indium orthovanadate (P-1) by r²SCAN => atomic volume 11.3 Å3/atom; vs experimental value: InVO4 (Cmcm): volume 13.53 Å³/atom (diffraction)
Hf2SnO5 (hafnium tin oxide) (P21/c) by r2SCAN+rVV10 => atomic volume 12.9 Å3/atom
Nb4RuLaBa2O15 (P4/mbm) by r²SCAN => atomic volume 13.6 Å3/atom
Ge2S5 (C2), NSP calculation by r2SCAN+rVV10 => atomic volume 23.3 Å3/atom
BiPtO4 (P2) by r2SCAN+rVV10 => atomic volume 12.4 Å3/atom
VSn2 intermetallic (Fddd) by GGA-PBEsol => atomic volume 19.6 Å3/atom; vs experimental value: volume 20.24 Å³/atom (diffraction)
Co3Si5 (P-3m1) by r²SCAN => atomic volume 11.9 Å3/atom
Sc2WTe5 (P63/mmc) by r2SCAN+rVV10 => atomic volume 27.7 Å3/atom
CsAlPO4F (P213) by HSEsol => atomic volume 18.4 Å3/atom
Mn7FeCo16Si8 (manganese iron cobalt silicide) (Fm-3m) by r²SCAN => atomic volume 10.9 Å3/atom
Cu5Ga3 (Pmm2) by GGA-PBEsol => atomic volume 12.6 Å3/atom
Rb5GeO3N2H3 (P-1) by B3LYP => atomic volume 19.4 Å3/atom